Calculated properties

ScLuRb2O4 (C2/m) was studied in HSE, where its calculated minimum direct energy gap equals 5.00 eV. TlMgAs (P4/nmm) was studied in HSE, where its calculated minimum direct energy gap equals 0.88 eV and its calculated band gap with SOC equals 0.22 eV. ZnCd2HgSe4 (I-42m) was studied in HSE, where its calculated minimum direct energy gap equals 1.18 eV, its calculated band gap with SOC equals 1.05 eV, its crystal density equals 6.09 g/cm^3 and its energy above the lowest-energy combination of other phases equals 7 meV per atom. Within HSE, RaSr2(O2)3 (C2/c) is found to have a calculated minimum direct energy gap of 4.59 eV and a calculated band gap with SOC of 4.61 eV. Within r2SCAN+rVV10, Si (Pbam) is found to have a calculated minimum direct energy gap of 0.95 eV. When Si (Fd-3m) is measured, the smallest direct gap is 3.4 eV (298 K, at Γ). triclinic NbRbO3 was studied in r²SCAN, where its calculated minimum direct energy gap equals 3.93 eV. Within HSE, SnGe7 (I-42m) is found to have a calculated minimum direct energy gap of 0.32 eV and a crystal density of 5.35 g/cm^3. In the lab, SnGe7 (alloy, Fd-3m) shows a band gap of 0.46 eV (film, 295 K, photoluminescence peak). Within r2SCAN+rVV10, CdSe2 (Pnnm) is found to have a calculated minimum direct energy gap of 0.79 eV.